Simulation summary

Within r2SCAN meta-GGA, rhombohedral BaZrO3 (BZO) (#167) is found to have a V/N of 14.9 Å³ per atom. Experimentally, BaZrO3 (Pm-3m) has a volume of 14.73 Å³/atom (diffraction).
Within MACE-MPA-0 (machine-learned potential), trigonal AgCu2Sc3Se6 (#162) is found to have a V/N of 20.5 Å³ per atom.
orthorhombic Ag2Au (#71) was studied in EAM (force field), where its V/N equals 16.8 Å³ per atom.
tetragonal InRh2VNb (#107) was studied in HISS, where its V/N equals 15.5 Å³ per atom.
Within DFT (PBEsol), rhombohedral Au6PdBa2Si (#166) is found to have a V/N of 23.4 Å³ per atom.
monoclinic In4GaAsPSb3 (#6) was studied in DFT (PBEsol), where its V/N equals 30.2 Å³ per atom.
Within r2SCAN+D4, gray arsenic is found to have a V/N of 21.8 Å³ per atom. In experiments on As (R-3m), the volume is 21.53 Å³/atom (diffraction).
monoclinic ZrRb2Cl2I4 (#12) was studied in DFT (PBEsol), where its V/N equals 36.7 Å³ per atom.
Within DFT (PBEsol), orthorhombic In3Al3P2As3Sb (#25) is found to have a V/N of 25.4 Å³ per atom.
tetragonal Al8NiCoRh6 (#139) was studied in MACE-MPA-0 (machine-learned potential), where its V/N equals 13.1 Å³ per atom.
Within r2SCAN meta-GGA, monoclinic HfLi2Na2O4 (#12) is found to have a V/N of 11.8 Å³ per atom.
Within r2SCAN+D3(BJ), trigonal Ti2HfTe6 (#162) is found to have a V/N of 28.2 Å³ per atom.
Within EAM (force field), tetragonal Cu3Ag4 (#139) is found to have a V/N of 15.2 Å³ per atom.
orthorhombic MoTa2Zr2C5 (#44) was studied in r2SCAN meta-GGA, where its V/N equals 11.6 Å³ per atom.
tetragonal Ge3Si2C (#119) was studied in DFT (PBEsol), where its V/N equals 17.9 Å³ per atom.
Within r2SCAN meta-GGA, orthorhombic Al8Cu3Co3Ni2 (#38) is found to have a V/N of 12.0 Å³ per atom.